Relaxed structures from a DFT study of Ir on Ge's site in GeSe2 (I-42d)

They can include metastable forms and reference structures, such as a clean host or a free molecule. Learned potentials proposed many of the starting structures, and made any amorphous part.

A periodic cell (Ge15IrSe32, charge -1), relaxed in r2SCAN+rVV10 with forces of up to 0.20 eV/Å left:
48
Lattice="-11.5864 0 0 0 -11.5864 0 -5.7932 -5.7932 9.6418" pbc="T T T"
Ge -5.67 -11.575 0.006
Ge -0.068 -5.777 0.018
Ge -5.796 -5.745 0.046
Se -1.195 -1.177 0.873
Se -10.201 -10.134 0.959
Se -4.302 -10.033 1.173
Se -1.51 -7.256 1.177
Se -7.263 -7.227 1.185
Se -10.258 -4.426 1.34
Se -4.33 -4.334 1.267
Se -7.123 -1.347 1.303
Ge -11.62 -8.766 2.285
Ge -11.698 -2.742 2.303
Ge -5.838 -8.7 2.39
Ge -5.737 -2.854 2.493
Se -10.119 -12.984 3.507
Se -13.071 -10.224 3.493
Se -10.168 -7.313 3.515
Se -7.291 -10.137 3.61
Se -4.341 -7.29 3.586
Se -7.235 -4.278 3.646
Se -13.107 -4.149 3.613
Se -4.36 -13.031 3.751
Ge -14.428 -8.74 4.737
Ge -8.761 -14.438 4.791
Ge -8.727 -8.676 4.805
Ge -14.653 -14.567 5.112
Se -12.899 -7.231 5.735
Se -10.202 -4.354 5.919
Se -7.308 -13.004 6.012
Se -10.173 -10.11 6.023
Se -7.28 -7.194 5.968
Se -13.087 -12.981 6.077
Se -4.311 -10.02 6.079
Se -4.641 -4.96 6.793
Ge -8.725 -11.546 7.222
Ge -8.702 -5.699 7.202
Ge -14.477 -11.511 7.277
Ge -14.27 -6.197 7.349
Se -12.972 -16.069 8.364
Se -15.963 -12.956 8.416
Se -7.266 -10.108 8.432
Se -10.133 -7.234 8.362
Se -10.154 -12.968 8.457
Se -13.045 -10.08 8.523
Se -7.474 -15.86 8.578
Se -15.471 -7.548 8.848
Ir -5.455 -5.728 9.016

A periodic cell (Ge15IrSe32, charge -1, atomic moments summing to 1.5 μB), relaxed in r2SCAN+rVV10 with forces of up to 0.13 eV/Å left:
48
Lattice="-11.5864 0 0 0 -11.5864 0 -5.7932 -5.7932 9.6418" pbc="T T T"
Ge -5.791 -5.732 0.02
Se -10.184 -10.141 1.009
Se -1.238 -1.262 0.991
Se -4.319 -10.043 1.146
Se -1.483 -7.282 1.139
Se -7.254 -7.219 1.164
Se -4.335 -4.325 1.244
Se -10.208 -4.446 1.295
Se -7.157 -1.351 1.272
Ge -11.62 -8.772 2.296
Ge -5.83 -8.678 2.374
Ge -11.669 -2.84 2.361
Ge -5.702 -2.801 2.475
Se -10.082 -13.014 3.48
Se -13.05 -10.216 3.535
Se -10.175 -7.319 3.518
Se -4.223 -12.978 3.597
Se -7.257 -10.121 3.609
Se -4.327 -7.272 3.561
Se -7.147 -4.264 3.665
Se -13.063 -4.189 3.661
Ge -2.865 -8.728 4.746
Ge -8.719 -14.448 4.777
Ge -8.714 -8.675 4.802
Ge -3.077 -14.56 5.108
Se -12.977 -7.197 5.793
Se -10.188 -4.357 5.888
Se -7.289 -13.002 6.005
Se -13.06 -12.88 5.951
Se -10.146 -10.122 6.015
Se -7.282 -7.184 5.982
Se -4.327 -9.997 6.098
Se -4.797 -4.946 6.95
Ge -14.451 -11.51 7.229
Ge -8.701 -11.548 7.228
Ge -8.755 -5.732 7.199
Ge -14.38 -6.138 7.377
Se -13.013 -16.033 8.345
Se -15.92 -12.984 8.378
Se -10.149 -12.975 8.441
Se -7.228 -10.119 8.434
Se -10.181 -7.247 8.359
Se -13.044 -10.073 8.5
Se -7.498 -15.882 8.559
Se -15.516 -7.52 8.939
Ir -5.576 -5.787 9.155
Ge -11.515 -17.352 9.62
Ge -5.812 -11.606 9.63

A periodic cell (Ge15IrSe32, charge +1), relaxed in r2SCAN+rVV10 with forces of up to 0.17 eV/Å left:
48
Lattice="-11.5864 0 0 0 -11.5864 0 -5.7932 -5.7932 9.6418" pbc="T T T"
Ge -5.785 -11.59 0.012
Ge -11.577 -5.81 0.008
Ir -11.584 -0.034 0.02
Se -10.16 -10.157 1.167
Se -4.335 -10.164 1.228
Se -7.219 -7.258 1.206
Se -1.434 -7.277 1.204
Se -10.141 -4.343 1.2
Se -4.361 -4.342 1.201
Se -1.431 -1.486 1.167
Se -7.236 -1.435 1.213
Ge -5.774 -8.692 2.415
Ge -5.792 -2.889 2.409
Ge -11.579 -8.674 2.464
Ge -11.583 -2.951 2.456
Se -10.138 -13.045 3.609
Se -4.276 -13.049 3.569
Se -7.244 -10.116 3.622
Se -4.309 -7.27 3.617
Se -10.112 -7.232 3.624
Se -13.039 -4.395 3.637
Se -7.219 -4.325 3.636
Se -12.992 -10.163 3.651
Ge -8.683 -14.474 4.829
Ge -14.46 -8.716 4.83
Ge -8.661 -8.664 4.846
Ge -2.901 -2.929 4.826
Se -13.05 -13.066 6.036
Se -10.1 -10.133 6.029
Se -13.014 -7.266 6.037
Se -7.221 -7.199 6.041
Se -4.35 -4.367 6.039
Se -10.15 -4.316 6.037
Se -7.233 -13.072 6.073
Se -4.333 -10.127 6.053
Ge -14.486 -11.614 7.239
Ge -8.671 -11.58 7.243
Ge -14.444 -5.795 7.215
Ge -8.718 -5.78 7.216
Se -15.948 -13.054 8.435
Se -10.125 -13.023 8.433
Se -13.045 -10.17 8.441
Se -13.043 -15.941 8.465
Se -7.22 -10.147 8.457
Se -15.922 -7.231 8.481
Se -10.117 -7.235 8.452
Se -7.258 -15.962 8.561
Ge -11.582 -11.594 9.639

A periodic cell (Ge15IrSe32, charge +1, atomic moments summing to 1.5 μB), relaxed in r2SCAN+rVV10 with forces of up to 0.18 eV/Å left:
48
Lattice="-11.5864 0 0 0 -11.5864 0 -5.7932 -5.7932 9.6418" pbc="T T T"
Ge -5.796 -11.58 0.013
Ge -5.804 -5.798 0.004
Se -10.208 -10.206 1.146
Se -1.389 -1.377 1.144
Se -4.345 -10.171 1.246
Se -7.242 -7.264 1.195
Se -1.454 -7.239 1.18
Se -10.134 -4.347 1.181
Se -4.361 -4.341 1.195
Se -7.246 -1.425 1.221
Ge -11.6 -8.657 2.412
Ge -5.79 -8.686 2.412
Ge -11.58 -2.925 2.397
Ge -5.795 -2.89 2.403
Se -4.291 -13.058 3.583
Se -10.147 -13.037 3.591
Se -12.991 -10.143 3.632
Se -7.264 -10.105 3.622
Se -4.324 -7.266 3.613
Se -10.117 -7.239 3.59
Se -13.051 -4.351 3.587
Se -7.227 -4.317 3.635
Ge -14.46 -8.703 4.822
Ge -8.68 -8.653 4.848
Ge -8.716 -2.894 4.817
Ge -2.906 -2.931 4.836
Se -13.046 -13.06 6.029
Se -10.119 -10.134 6.022
Se -4.335 -10.122 6.035
Se -12.992 -7.25 5.994
Se -7.254 -7.173 6.049
Se -4.346 -4.395 6.041
Se -10.209 -4.335 5.971
Se -7.256 -13.089 6.066
Ge -14.49 -11.605 7.222
Ge -8.68 -11.572 7.234
Ge -14.424 -5.817 7.219
Ge -8.765 -5.745 7.21
Se -15.95 -13.045 8.419
Se -10.126 -13.006 8.441
Se -13.045 -10.17 8.43
Se -7.217 -10.124 8.421
Se -13.038 -15.929 8.455
Se -7.366 -15.866 8.539
Se -10.124 -7.224 8.461
Se -15.796 -7.267 8.567
Ir -5.804 -5.779 9.51
Ge -5.789 -11.586 9.62

A periodic cell (Ge15IrSe32, charge +3), relaxed in r2SCAN+rVV10 with forces of up to 0.17 eV/Å left:
48
Lattice="-11.5864 0 0 0 -11.5864 0 -5.7932 -5.7932 9.6418" pbc="T T T"
Ge -11.6 -5.836 0.038
Ge -5.791 -5.793 0.013
Ir -11.545 -0.036 0.028
Se -4.357 -10.131 1.192
Se -1.462 -7.403 1.152
Se -7.239 -7.228 1.227
Se -10.149 -4.367 1.22
Se -4.344 -4.328 1.192
Se -7.254 -1.431 1.156
Se -1.416 -1.415 1.202
Se -10.147 -10.268 1.29
Ge -5.79 -8.667 2.412
Ge -5.785 -2.861 2.366
Ge -11.607 -8.701 2.529
Ge -11.559 -2.952 2.486
Se -4.277 -12.995 3.522
Se -10.124 -13.026 3.635
Se -7.25 -10.121 3.607
Se -4.263 -7.268 3.581
Se -13.062 -4.361 3.635
Se -7.186 -4.31 3.622
Se -12.974 -10.217 3.745
Se -10.152 -7.235 3.659
Ge -8.654 -14.477 4.829
Ge -2.935 -14.463 4.813
Ge -8.681 -8.688 4.847
Ge -14.471 -8.733 4.851
Se -4.394 -4.426 5.907
Se -10.097 -10.163 6.044
Se -13.003 -7.277 6.043
Se -7.22 -7.178 5.979
Se -10.147 -4.306 6.024
Se -13.087 -13.062 6.069
Se -7.205 -13.128 6.142
Se -4.367 -10.091 6.104
Ge -14.442 -5.774 7.141
Ge -8.714 -5.779 7.188
Ge -14.512 -11.59 7.28
Ge -8.663 -11.599 7.275
Se -13.103 -15.915 8.447
Se -13.014 -10.154 8.421
Se -16.003 -7.228 8.382
Se -7.085 -15.952 8.459
Se -15.939 -13.059 8.474
Se -10.124 -13.035 8.462
Se -7.209 -10.149 8.481
Se -10.06 -7.213 8.49
Ge -11.597 -17.352 9.624

A periodic cell (Ge15IrSe32, charge -3), relaxed in r2SCAN+rVV10 with forces of up to 0.13 eV/Å left:
48
Lattice="-11.5864 0 0 0 -11.5864 0 -5.7932 -5.7932 9.6418" pbc="T T T"
Ge -5.784 -5.695 0.073
Se -10.246 -10.162 0.843
Se -4.371 -10.003 1.05
Se -1.263 -1.272 1.097
Se -7.279 -7.173 1.2
Se -1.459 -7.228 1.169
Se -10.174 -4.456 1.309
Se -4.289 -4.325 1.298
Se -7.091 -1.4 1.267
Ge -11.596 -8.831 2.221
Ge -5.893 -8.73 2.354
Ge -11.67 -2.832 2.355
Ge -5.597 -2.728 2.529
Se -13.112 -10.224 3.425
Se -10.043 -13.012 3.461
Se -10.207 -7.381 3.535
Se -4.379 -7.32 3.523
Se -7.334 -10.154 3.601
Se -4.142 -12.921 3.661
Se -7.08 -4.213 3.676
Se -13.011 -4.144 3.724
Ge -2.863 -8.74 4.693
Ge -8.698 -14.435 4.77
Ge -8.716 -8.674 4.843
Ge -14.548 -14.49 5.236
Se -13.049 -7.165 5.742
Se -10.174 -4.374 5.825
Se -12.921 -12.74 5.972
Se -10.153 -10.151 6.044
Se -7.239 -7.159 5.979
Se -7.281 -13.039 6.074
Se -4.287 -10.028 6.068
Se -4.899 -4.949 6.913
Ge -14.389 -11.476 7.248
Ge -8.736 -5.699 7.188
Ge -8.685 -11.547 7.266
Ge -14.544 -6.197 7.35
Se -13.092 -16.1 8.298
Se -10.215 -7.249 8.262
Se -15.871 -12.99 8.362
Se -7.189 -10.118 8.436
Se -10.116 -12.949 8.527
Se -13.05 -10.017 8.586
Se -7.615 -15.921 8.677
Se -15.549 -7.601 8.923
Ir -5.672 -5.874 9.079
Ge -17.349 -11.611 9.636
Ge -11.543 -5.783 9.555

A periodic cell (Ge15IrSe32, charge -2, atomic moments summing to 0.8 μB), relaxed in r2SCAN+rVV10 with forces of up to 0.17 eV/Å left:
48
Lattice="-11.5864 0 0 0 -11.5864 0 -5.7932 -5.7932 9.6418" pbc="T T T"
Ge -5.785 -5.719 0.059
Se -10.222 -10.169 0.939
Se -1.234 -1.242 0.971
Se -4.338 -10.011 1.114
Se -1.475 -7.246 1.144
Se -7.265 -7.204 1.191
Se -10.203 -4.452 1.286
Se -4.305 -4.335 1.286
Se -7.104 -1.383 1.279
Ge -11.611 -8.782 2.253
Ge -11.675 -2.807 2.306
Ge -5.86 -8.708 2.38
Ge -5.647 -2.777 2.517
Se -10.074 -13.008 3.455
Se -13.077 -10.218 3.462
Se -10.184 -7.33 3.518
Se -7.302 -10.146 3.613
Se -4.348 -7.299 3.554
Se -13.048 -4.147 3.64
Se -4.206 -12.954 3.667
Se -7.139 -4.242 3.664
Ge -2.845 -8.736 4.716
Ge -8.733 -14.443 4.764
Ge -8.731 -8.678 4.81
Ge -14.588 -14.53 5.158
Se -12.968 -7.194 5.743
Se -10.19 -4.364 5.868
Se -7.306 -13.015 6.02
Se -12.983 -12.826 5.975
Se -10.169 -10.129 6.022
Se -7.278 -7.192 5.972
Se -4.287 -10.015 6.081
Se -4.794 -4.969 6.888
Ge -14.411 -11.499 7.245
Ge -8.711 -11.547 7.234
Ge -8.724 -5.699 7.194
Ge -14.406 -6.195 7.352
Se -13.032 -16.078 8.323
Se -10.178 -7.233 8.317
Se -15.909 -12.982 8.356
Se -7.222 -10.114 8.411
Se -10.134 -12.962 8.486
Se -7.551 -15.883 8.623
Se -13.045 -10.052 8.555
Se -15.505 -7.57 8.901
Ir -5.559 -5.795 9.058
Ge -5.802 -11.597 9.613
Ge -11.509 -5.776 9.607

A periodic cell (Ge15IrSe32, atomic moments summing to 0.7 μB), relaxed in r2SCAN+rVV10 with forces of up to 0.18 eV/Å left:
48
Lattice="-11.5864 0 0 0 -11.5864 0 -5.7932 -5.7932 9.6418" pbc="T T T"
Ge -5.779 -11.591 0.032
Ge -11.579 -5.804 0.017
Ge -5.786 -5.806 0
Se -10.189 -10.175 1.104
Se -1.393 -1.425 1.12
Se -7.22 -7.262 1.207
Se -1.444 -7.24 1.226
Se -10.134 -4.36 1.216
Se -4.355 -4.346 1.2
Se -7.223 -1.44 1.246
Se -4.341 -10.163 1.261
Ge -11.568 -8.705 2.397
Ge -5.79 -8.699 2.438
Ge -11.598 -2.905 2.396
Ge -5.778 -2.901 2.431
Se -4.283 -13.08 3.627
Se -10.122 -13.038 3.568
Se -13.014 -10.159 3.599
Se -10.123 -7.258 3.609
Se -4.323 -7.275 3.632
Se -13.028 -4.362 3.618
Se -7.217 -4.331 3.644
Se -7.26 -10.108 3.659
Ge -8.707 -14.474 4.812
Ge -14.443 -8.718 4.822
Ge -8.672 -8.642 4.875
Ge -14.485 -2.965 4.869
Se -7.25 -13.068 6.05
Se -10.111 -10.126 6.045
Se -4.322 -10.138 6.031
Se -12.981 -7.263 5.984
Se -10.182 -4.339 5.967
Se -13.045 -13.077 6.052
Se -7.246 -7.172 6.09
Se -4.333 -4.417 6.095
Ge -14.48 -11.606 7.233
Ge -8.677 -11.588 7.237
Ge -14.424 -5.875 7.263
Ge -8.739 -5.71 7.251
Se -13.006 -15.964 8.444
Se -15.945 -13.036 8.431
Se -10.119 -13.033 8.445
Se -13.039 -10.166 8.447
Se -7.218 -10.159 8.439
Se -10.134 -7.218 8.442
Se -7.391 -15.856 8.601
Se -15.764 -7.309 8.614
Ir -5.8 -5.799 9.498

A periodic cell (Ge15IrSe32, atomic moments summing to 2.2 μB), relaxed in r2SCAN+rVV10 with forces of up to 0.16 eV/Å left:
48
Lattice="-11.5864 0 0 0 -11.5864 0 -5.7932 -5.7932 9.6418" pbc="T T T"
Ge -5.778 -11.589 0.049
Ge -5.788 -5.806 0.012
Ir -11.569 -0.013 0.001
Se -10.103 -10.035 1.052
Se -1.476 -1.528 1.077
Se -7.218 -7.267 1.216
Se -1.449 -7.22 1.198
Se -10.144 -4.374 1.187
Se -4.363 -4.352 1.223
Se -4.341 -10.173 1.289
Se -7.223 -1.436 1.263
Ge -11.54 -8.652 2.365
Ge -11.644 -2.958 2.364
Ge -5.778 -8.686 2.454
Ge -5.791 -2.91 2.45
Se -10.183 -13.072 3.544
Se -4.29 -13.09 3.641
Se -12.972 -10.135 3.567
Se -4.302 -7.258 3.632
Se -10.135 -7.221 3.639
Se -13.032 -4.398 3.649
Se -7.249 -10.098 3.67
Se -7.24 -4.345 3.653
Ge -14.408 -8.704 4.802
Ge -8.745 -2.901 4.8
Ge -8.685 -8.637 4.867
Ge -14.476 -2.972 4.869
Se -13.029 -13.07 6.034
Se -7.286 -13.071 6.019
Se -10.129 -10.128 6.026
Se -4.291 -10.123 6.011
Se -12.971 -7.26 6.014
Se -10.177 -4.344 6.013
Se -7.262 -7.192 6.102
Se -4.317 -4.41 6.106
Ge -14.47 -11.607 7.215
Ge -8.693 -11.583 7.221
Ge -14.411 -5.854 7.287
Ge -8.733 -5.737 7.29
Se -15.949 -13.045 8.391
Se -7.21 -10.15 8.393
Se -12.988 -15.944 8.46
Se -10.115 -13.023 8.453
Se -13.041 -10.174 8.452
Se -10.153 -7.238 8.459
Se -7.318 -15.903 8.59
Se -15.804 -7.279 8.601
Ge -5.789 -11.601 9.615

A periodic cell (Ge15IrSe32, charge +2, atomic moments summing to 0.7 μB), relaxed in r2SCAN+rVV10 with forces of up to 0.16 eV/Å left:
48
Lattice="-11.5864 0 0 0 -11.5864 0 -5.7932 -5.7932 9.6418" pbc="T T T"
Ge -5.795 -11.587 0.004
Ge -11.567 -5.803 0.006
Ir -11.576 -0.028 0.012
Se -10.174 -10.207 1.218
Se -4.34 -10.166 1.215
Se -7.215 -7.258 1.21
Se -1.433 -7.294 1.178
Se -10.124 -4.322 1.183
Se -4.366 -4.349 1.211
Se -7.24 -1.437 1.204
Se -1.414 -1.439 1.202
Ge -5.773 -8.692 2.416
Ge -5.796 -2.888 2.408
Ge -11.602 -8.653 2.492
Ge -11.557 -2.963 2.472
Se -10.149 -13.042 3.644
Se -4.284 -13.024 3.56
Se -7.247 -10.139 3.605
Se -4.314 -7.262 3.617
Se -10.109 -7.225 3.622
Se -13.057 -4.389 3.608
Se -7.219 -4.331 3.636
Se -12.981 -10.164 3.684
Ge -8.671 -14.477 4.834
Ge -14.477 -8.715 4.834
Ge -8.666 -8.687 4.828
Ge -2.903 -2.908 4.807
Se -13.052 -13.067 6.036
Se -10.095 -10.142 6.034
Se -13.014 -7.279 6.049
Se -7.239 -7.195 6.007
Se -4.344 -4.376 5.995
Se -10.147 -4.31 6.047
Se -7.229 -13.09 6.104
Se -4.337 -10.13 6.068
Ge -14.429 -5.773 7.185
Ge -8.743 -5.814 7.203
Ge -14.481 -11.615 7.252
Ge -8.668 -11.577 7.265
Se -10.116 -13.028 8.448
Se -13.035 -10.162 8.432
Se -15.967 -7.217 8.428
Se -7.209 -15.971 8.509
Se -13.075 -15.925 8.482
Se -15.938 -13.059 8.454
Se -7.203 -10.13 8.457
Se -10.106 -7.252 8.482
Ge -11.585 -11.593 9.637

A periodic cell (Ge15IrSe32, charge -5), relaxed in r2SCAN+rVV10:
48
Lattice="-11.5864 0 0 0 -11.5864 0 -5.7932 -5.7932 9.6418" pbc="T T T"
Ge -11.539 -5.731 0.177
Ir -11.652 -11.741 0.578
Se -1.821 -1.814 0.79
Se -10.151 -9.759 0.929
Se -7.118 -7.234 0.917
Se -4.249 -4.446 0.99
Se -4.35 -10.242 1.205
Se -7.112 -1.55 1.338
Se -1.383 -7.06 1.521
Se -10.302 -4.201 1.491
Ge -5.864 -8.669 2.22
Ge -5.585 -3.13 2.362
Ge -12.032 -2.787 2.407
Ge -11.471 -8.65 2.47
Se -10.77 -12.431 2.787
Se -4.379 -7.256 3.43
Se -7.246 -10.153 3.507
Se -4.227 -13.152 3.609
Se -12.994 -10.121 3.633
Se -6.948 -4.476 3.68
Se -10.134 -7.312 3.915
Se -12.954 -4.249 4.056
Ge -8.628 -2.797 4.451
Ge -2.978 -8.678 4.708
Ge -8.622 -8.829 4.92
Ge -14.502 -14.413 5.12
Se -6.963 -13.122 5.849
Se -4.471 -10.152 5.789
Se -13.237 -7.155 5.939
Se -9.864 -4.405 5.925
Se -9.941 -10.432 6.105
Se -7.189 -7.426 6.173
Se -13.106 -12.819 6.281
Se -4.409 -4.209 6.385
Ge -8.381 -11.93 7.238
Ge -8.606 -5.802 7.268
Ge -14.621 -11.247 7.355
Ge -14.641 -5.892 7.425
Se -10.241 -7.301 8.281
Se -7.127 -10.25 8.4
Se -7.026 -16.2 8.509
Se -13.028 -16.032 8.468
Se -15.888 -12.892 8.546
Se -9.579 -13.358 8.59
Se -13.558 -9.704 8.651
Se -15.918 -7.235 8.882
Ge -11.47 -11.598 9.025
Ge -11.577 -5.906 9.629

A periodic cell (Ge15IrSe32, charge -4, atomic moments summing to 0.7 μB), relaxed in r2SCAN+rVV10 with forces of up to 0.10 eV/Å left:
48
Lattice="-11.5864 0 0 0 -11.5864 0 -5.7932 -5.7932 9.6418" pbc="T T T"
Ge -5.806 -5.769 0.09
Se -10.306 -10.303 0.817
Se -1.361 -1.307 0.944
Se -1.429 -7.238 1.147
Se -4.375 -10.046 1.183
Se -10.205 -4.396 1.156
Se -7.292 -7.21 1.262
Se -4.298 -4.365 1.274
Se -7.097 -1.44 1.267
Ge -11.534 -8.86 2.158
Ge -11.705 -2.794 2.205
Ge -5.931 -8.781 2.458
Ge -5.615 -2.795 2.524
Se -10.073 -13.022 3.355
Se -13.099 -10.176 3.418
Se -10.196 -7.465 3.499
Se -4.414 -7.307 3.573
Se -7.138 -4.267 3.63
Se -12.979 -4.152 3.608
Se -4.192 -12.993 3.712
Se -7.346 -10.164 3.689
Ge -2.82 -8.677 4.694
Ge -8.779 -2.897 4.686
Ge -8.648 -8.578 5.07
Ge -14.471 -14.543 5.182
Se -13.009 -7.092 5.746
Se -10.181 -4.518 5.694
Se -12.896 -12.763 5.949
Se -10.233 -10.272 5.932
Se -7.39 -13.109 6.029
Se -4.237 -10.054 6.002
Se -6.845 -6.905 6.726
Se -4.703 -4.658 6.882
Ge -8.805 -11.602 7.212
Ge -14.372 -11.491 7.22
Ge -8.725 -5.578 7.27
Ge -14.47 -6.052 7.359
Se -12.958 -16.03 8.346
Se -15.886 -12.994 8.31
Se -7.256 -10.169 8.332
Se -10.172 -7.209 8.293
Se -10.137 -13.032 8.565
Se -13.046 -10.064 8.592
Se -7.668 -15.759 8.747
Se -15.53 -7.521 8.794
Ir -5.849 -5.896 8.823
Ge -5.799 -11.612 9.558
Ge -11.515 -5.794 9.616

A periodic cell (Ge15IrSe32, charge -4, atomic moments summing to 0.8 μB), relaxed in r2SCAN+rVV10 with forces of up to 0.11 eV/Å left:
48
Lattice="-11.5864 0 0 0 -11.5864 0 -5.7932 -5.7932 9.6418" pbc="T T T"
Ge -11.549 -5.772 0.158
Ir -11.582 -11.846 0.563
Se -1.811 -1.836 0.806
Se -10.139 -9.808 0.95
Se -7.126 -7.217 0.958
Se -4.254 -4.424 1.001
Se -4.345 -10.204 1.202
Se -7.097 -1.507 1.344
Se -1.396 -7.104 1.487
Se -10.306 -4.25 1.477
Ge -5.86 -8.655 2.248
Ge -5.59 -3.093 2.358
Ge -12.041 -2.878 2.411
Ge -11.483 -8.675 2.467
Se -10.805 -12.489 2.797
Se -7.238 -10.137 3.534
Se -4.377 -7.231 3.45
Se -4.201 -13.131 3.6
Se -13.012 -10.115 3.647
Se -7.003 -4.421 3.648
Se -10.135 -7.3 3.87
Se -12.977 -4.299 4.065
Ge -8.637 -2.753 4.492
Ge -2.985 -8.667 4.718
Ge -8.623 -8.791 4.912
Ge -14.508 -14.423 5.104
Se -4.474 -10.138 5.812
Se -6.963 -13.116 5.861
Se -13.189 -7.182 5.93
Se -9.849 -4.376 5.936
Se -9.933 -10.415 6.08
Se -7.18 -7.396 6.173
Se -13.115 -12.841 6.272
Se -4.408 -4.241 6.348
Ge -8.395 -11.899 7.23
Ge -14.622 -11.267 7.347
Ge -8.584 -5.78 7.292
Ge -14.584 -5.883 7.377
Se -10.24 -7.26 8.268
Se -7.115 -10.247 8.4
Se -13.047 -16.011 8.484
Se -15.885 -12.916 8.531
Se -7.058 -16.189 8.641
Se -9.623 -13.326 8.562
Se -13.539 -9.714 8.641
Se -15.913 -7.277 8.764
Ge -11.494 -11.578 9.076
Ge -11.565 -5.869 9.631

A periodic cell (Ge15IrSe32, charge -3), relaxed in r2SCAN+rVV10 with forces of up to 0.11 eV/Å left:
48
Lattice="-11.5864 0 0 0 -11.5864 0 -5.7932 -5.7932 9.6418" pbc="T T T"
Ge -5.799 -5.793 0.105
Se -10.277 -10.309 0.834
Se -1.336 -1.251 0.875
Se -4.442 -10.072 1.163
Se -1.397 -7.245 1.243
Se -10.233 -4.389 1.228
Se -7.084 -1.466 1.202
Se -7.306 -7.206 1.291
Se -4.282 -4.376 1.273
Ge -11.49 -8.871 2.227
Ge -11.709 -2.729 2.223
Ge -5.959 -8.783 2.476
Ge -5.615 -2.815 2.492
Se -10.064 -12.946 3.314
Se -13.075 -10.242 3.399
Se -4.352 -7.352 3.515
Se -10.14 -7.482 3.595
Se -7.197 -4.235 3.566
Se -13.02 -4.097 3.634
Se -4.242 -13.018 3.771
Se -7.31 -10.138 3.798
Ge -2.816 -8.76 4.67
Ge -8.771 -2.813 4.655
Ge -14.505 -14.529 5.226
Ge -8.682 -8.622 5.223
Se -12.99 -7.175 5.726
Se -10.181 -4.41 5.698
Se -7.362 -13.068 6.014
Se -12.914 -12.822 6.021
Se -10.282 -10.344 5.981
Se -4.245 -10.104 5.998
Se -6.758 -6.746 6.561
Se -4.78 -4.837 6.564
Ge -8.673 -5.413 7.237
Ge -8.811 -11.641 7.252
Ge -14.39 -11.506 7.263
Ge -14.478 -6.172 7.295
Se -10.075 -7.113 8.204
Se -13.051 -16.073 8.264
Se -15.894 -13.001 8.365
Se -7.28 -10.19 8.382
Se -10.118 -13.075 8.621
Se -13.058 -10.086 8.623
Se -7.601 -15.648 8.753
Se -15.581 -7.538 8.779
Ir -5.813 -5.808 8.833
Ge -11.541 -5.799 9.549
Ge -5.809 -11.611 9.61

A periodic cell (Ge31IrSe64, charge +1), relaxed in r2SCAN+rVV10:
96
Lattice="0 -11.5864 -9.6418 -11.5864 0 -9.6418 11.5864 0 -9.6418" pbc="T T T"
Ge -0.004 -8.653 -26.479
Se -1.433 -10.123 -25.294
Ge -2.896 -8.69 -24.087
Se -4.335 -10.153 -22.905
Se 1.459 -10.127 -22.892
Se -1.451 -7.239 -22.896
Ge -8.65 -11.584 -21.723
Ge 2.897 -11.584 -21.69
Ge 2.902 -5.791 -21.68
Se -1.448 -10.153 -20.491
Se -7.268 -10.144 -20.458
Se 4.355 -10.146 -20.492
Se -4.34 -7.233 -20.497
Se 1.46 -7.243 -20.488
Se -1.427 -4.36 -20.495
Ge -5.784 -11.584 -19.28
Ge 0.01 -5.808 -19.285
Ge 5.796 -5.793 -19.263
Ir -0.004 -0.001 -19.276
Se 7.229 -10.156 -18.061
Se -10.167 -10.137 -18.127
Se -4.35 -10.131 -18.083
Se 1.436 -10.138 -18.069
Se -7.227 -7.235 -18.082
Se -1.437 -7.231 -18.066
Se 4.36 -7.246 -18.064
Se -4.353 -4.347 -18.087
Se 1.447 -4.326 -18.103
Se -1.414 -1.46 -18.124
Ge -5.796 -8.692 -16.879
Ge -0.005 -8.695 -16.865
Ge 5.797 -8.691 -16.859
Ge -5.784 -2.897 -16.876
Ge 5.789 -2.897 -16.862
Ge 0.008 -2.945 -16.834
Se -7.279 -10.127 -15.698
Se -1.464 -10.135 -15.669
Se 4.342 -10.136 -15.669
Se 7.249 -7.255 -15.66
Se -10.128 -7.224 -15.653
Se -4.367 -7.247 -15.657
Se -1.459 -4.377 -15.658
Se -7.215 -4.338 -15.653
Se 4.337 -4.333 -15.665
Se -4.302 -1.465 -15.692
Se 1.434 -1.467 -15.652
Se 1.426 -7.25 -15.647
Ge -8.687 -8.681 -14.452
Ge -2.909 -8.691 -14.47
Ge 2.898 -8.687 -14.474
Ge -8.675 -2.895 -14.467
Ge -2.89 -2.913 -14.453
Ge 2.898 -2.9 -14.446
Se 1.467 -10.152 -13.266
Se -4.367 -10.117 -13.253
Se -7.245 -7.22 -13.269
Se 4.331 -7.25 -13.255
Se -4.335 -4.369 -13.265
Se 7.257 -4.334 -13.252
Se -7.217 -1.468 -13.252
Se -1.453 -1.462 -13.253
Se 4.336 -1.434 -13.266
Se -1.464 -7.283 -13.221
Se -10.118 -4.306 -13.22
Se 1.455 -4.346 -13.247
Ge 2.899 -5.798 -12.051
Ge 8.691 -5.791 -12.054
Ge -2.894 -0.007 -12.051
Ge 8.649 -0.003 -12.079
Ge -2.895 -5.798 -12.035
Se 1.431 -7.232 -10.852
Se -4.358 -1.441 -10.856
Se -1.455 -10.169 -10.783
Se -4.346 -7.23 -10.831
Se -7.236 -4.357 -10.833
Se -1.453 -4.354 -10.833
Se 4.339 -4.355 -10.847
Se -10.139 -1.413 -10.79
Se 1.45 -1.438 -10.848
Se 7.266 -1.446 -10.817
Ge 5.797 -5.793 -9.657
Ge 0 -5.787 -9.632
Ge 0.002 -0.001 -9.639
Ge 5.787 -0.004 -9.636
Se -1.445 -7.262 -8.452
Se 1.442 -4.355 -8.419
Se -4.356 -4.339 -8.423
Se 4.356 -1.454 -8.433
Se -7.23 -1.43 -8.421
Se -1.433 -1.446 -8.424
Ge 0.007 -2.894 -7.222
Se -1.43 -4.335 -6.008
Se 1.462 -1.453 -6.022
Se -4.347 -1.45 -6.027
Ge -2.899 -2.895 -4.832
Se -1.468 -1.429 -3.628
